First-principles data

Compound  Space group  System  Theory  Result  measured
reedmergnerite (NaSi3BO8)  -  -  MS2  lattice parameter a 6.810 Å; b-axis length 7.179 Å; unit cell dimension c 7.437 Å; lattice angle α 115.17 degrees; angle between the a and c axes 100.76 degrees; unit cell angle ∠(a, b) 106.93 degrees  a = 7.839, b = 12.373, c = 6.807 Å (triclinic feldspar, B ordered in T1o, single crystal, 300 K, C-1 setting, single-crystal X-ray diffraction, on the paper's own axes)
inverse spinel Fe2NiO4  Imma  -  vdW-DF-cx  ΔEf -1.20 eV atom⁻¹  Fe2NiO4 (Fd-3m): formation enthalpy -1084 kJ/mol (298 K)
fluorite EuF2  -  -  DFT (r2SCAN)  lattice parameter a 5.807 Å  a = 5.84 Å (fluorite, nearest to 1:2 stoichiometry obtained, may contain some trifluoride)
OsO4  C2/c  -  DFT (PBE)  ΔEf -1.03 eV atom⁻¹  formation enthalpy -393.98 kJ/mol (298 K)
Sc5Si3  P63/mcm  -  DFT (r2SCAN)  volume 19.6 Å³/atom  -
tetragonal MgH2  -  r2SCAN-optimized structure  r²SCANh  calculated E_gap 5.02 eV  -
TiS3  P21/m  -  r²SCAN0  calculated E_gap 1.92 eV  band gap 0.9 eV (77 K, photocurrent spectroscopy)
Li2TiGeO5  P4/nmm  -  HSE06+D3  calculated direct gap Eg^dir 6.00 eV  -